Calculated properties

We ran r2SCAN on Al2ZrO5 [Cmcm] and found that its calculated energy gap is 5.3 eV.

We ran PBE on tetragonal CsAuI3 [I4/mmm] (-2.4% biaxial strain in the (100) plane) and found that its ΔE vs. the undeformed cell is 2.552 meV per atom and its mean biaxial stress (tension positive) is -0.393 GPa.

When bcc gold is calculated with PBE (remark: doubtful), the mean nearest-neighbor separation is 2.861 Å and the Au-site bond length averaged over the 8 nearest neighbours is 2.861 Å.

When thortveitite-type manganese pyrovanadate is calculated with PBE, the largest on-site spin moment is 4.233 μ_B. Experimentally, Mn2V2O7 (alpha, triclinic, P-1) has an ordered moment of 5.19 μB (single crystal, for Mn, 4 K, single-crystal neutron diffraction refinement).

We ran LDA on CaCu5-type YCu5 [P6/mmm] (-0.5% biaxial strain in the (0001) plane) and found that its average volume per atom is 14 Å3/atom. In experiments on unstrained YCu5 (P6/mmm), the volume is 14.81 Å³/atom (diffraction).

We ran WC on In2B3N3P2 [Cm] (at 5 GPa) and found that its electron effective mass is 0.47 m₀.

We ran LDA+U on ordered Sr0.5Ca0.5HfO3 [#123] and found that its calculated minimum vertical band gap is 3.737 eV.

When PtAgCu2 [#160] is calculated with r2SCAN, the DOS near EF (about ±0.2 eV) is 0.322 states/eV per atom and the Fermi velocity averaged over the Fermi surface is 9.302 10⁵ m/s.

When cubic perovskite yttrium orthoaluminate is calculated with PBEsol, the average volume per atom is 10 Å3/atom. As measured, YAlO3 (P63/mmc) has a volume of 12.34 Å³/atom (diffraction).

When YCd4PO4 [P4/mmm] (+1.6% biaxial strain in the (001) plane) is calculated with r2SCAN, the ΔE vs. the undeformed cell is 5.824 meV per atom and the mean biaxial stress (tension positive) is 3.438 GPa.

When Ti7NbN8 [#12] (+2% uniaxial strain along [100]) is calculated with PBEsol, the average volume per atom is 10 Å3/atom.

When Mn2NiAgSb2 [R3m] is calculated with PBEsol, the density is 7.664 g cm⁻³, the mean nearest-neighbor separation is 2.547 Å, the lattice parameter along the a axis is 4.276 Å, the c lattice constant is 21.34 Å and the Ag-site bond length averaged over the 8 nearest neighbours is 2.713 Å.

When GeSi2 [C2/c] (-3.6% biaxial strain in the (001) plane, other dimensions held) is calculated with PBE (remark: doubtful), the ΔE vs. the undeformed cell is 39.38 meV per atom.

We ran PBE0@PBE on Ga2AlAs3 [#156] and found that its calculated energy gap is 2.2 eV.

When LiCuSn [#194] is calculated with MACE-MPA-0 (machine-learned potential), the lowest optical-branch frequency at the BZ center (negative for an imaginary mode) is 34.77 1/cm.

When rock-salt ZrN [Fm-3m] is calculated with PET-MAD-S 1.6 (machine-learned potential) (remark: without LO-TO splitting), the maximum zone-center phonon frequency (no LO-TO splitting) is 476 1/cm.

We ran PBE on Fe5Ni [#65] and found that its average volume per atom is 12 Å3/atom.

We ran PBE on In4NPAs2 [#6] and found that its bulk modulus B is 60 GPa.

We ran PET-OMat-S (machine-learned potential) on Nb4AsP3 [C2] (-3% biaxial strain in the (001) plane) and found that its ΔE vs. the undeformed cell is 40.45 meV per atom and its mean biaxial stress (tension positive) is -13.84 GPa.

When vanadium dioxide [#225] is calculated with LDA, the C12 is 139.4 GPa, the C44 is 69.85 GPa, the largest on-site spin moment is 1.056 μ_B, the VRH Poisson's ratio is 0.327, the polycrystalline longitudinal elastic wave velocity vl is 9.225 km s⁻¹ and the polycrystalline transverse sound velocity is 4.682 km s⁻¹.

When ordered Sc0.5Ga0.5N [#166] is calculated with PBE, the average volume per atom is 11 Å3/atom.

We ran PBE on Mg4As2S [#187] (P-6m2 order with 50% unlike pairs) and found that its average volume per atom is 28 Å3/atom.

We ran PBE+D3(BJ) on WTaSe3Te [#156] (-0.8% uniaxial strain along [11-20]) and found that its DOS near EF (about ±0.2 eV) is 0.662 states/eV per atom, its ΔE vs. the undeformed cell is 0.712 meV per atom and its applied uniaxial stress (σ > 0 for tension) is -0.925 GPa.

When ordered Ge0.75Si0.25 [#115] (-1% uniaxial strain along [001]) is calculated with r2SCAN, the calculated minimum vertical band gap is 0.833 eV.

We ran LDA (VWN) on TaRu3 [#221] (+1% uniaxial strain along [110]) and found that its DOS near EF (about ±0.2 eV) is 1.137 states/eV per atom and its Fermi velocity averaged over the Fermi surface is 4.742 10⁵ m/s.

When sinoite (disilicon dinitride oxide) is calculated with SevenNet-0 (machine-learned potential), the ΔHf is -1.7 eV/atom. When it is measured, the formation enthalpy is -888 kJ/mol (powder, 298.15 K, Knudsen-cell mass spectrometry).

We ran PBE on YHF [#216] and found that its lowest optical-branch frequency at the BZ center (negative for an imaginary mode) is 283.3 1/cm.

We ran r2SCAN on Sr2PbSnO6 [#87] (at 6 GPa) and found that its average volume per atom is 14 Å3/atom.

We ran r2SCAN+SOC on C15 TaV2 [Fd-3m] (on the lattice of HfV2) and found that its DOS near EF (about ±0.2 eV) is 1.366 states/eV per atom.

When CdZn2In2O6 [#160] (+1.6% biaxial strain in the (11-20) plane) is calculated with rSCAN, the calculated minimum vertical band gap is 0.692 eV.

When SiCl3 [#12] (+4.5% shear strain between [010] and [100]) is calculated with rev-vdW-DF2 (remark: without LO-TO splitting), the maximum zone-center phonon frequency (no LO-TO splitting) is 597 1/cm.

We ran PBE on CdZn3S4 [Cm] (at 12 GPa) and found that its hole effective mass mh* harmonically averaged over directions is 0.465 m₀.